- Ta2TiSiC4 (P3m1), P3m1 order with 40% unlike pairs: rSCAN near-Fermi-level density of states (DOS, window half-width ≈ 0.4 eV) 0.374 states/eV per atom
- NaAuSe (Cmme): MACE-MPA-0 (machine-learned potential) E_form -0.64 eV atom⁻¹
- Mo2C (Pbcn), +1.5% biaxial strain in the (100) plane, other dimensions held: hybrid DFT (HSE06) calculated energy gap 0.00 eV; vs measured: unstrained Mo2C (Pbcn): band gap 0 eV (a metal, no gap)
- Bi₂Sb₄O₈BrCl (No. 139), in the In₂Sb₄O₈BrCl lattice: DFT (r2SCAN) mean nearest-neighbour distance 2.307 Å, mean bond length between the Bi site and its 8 nearest neighbours 2.415 Å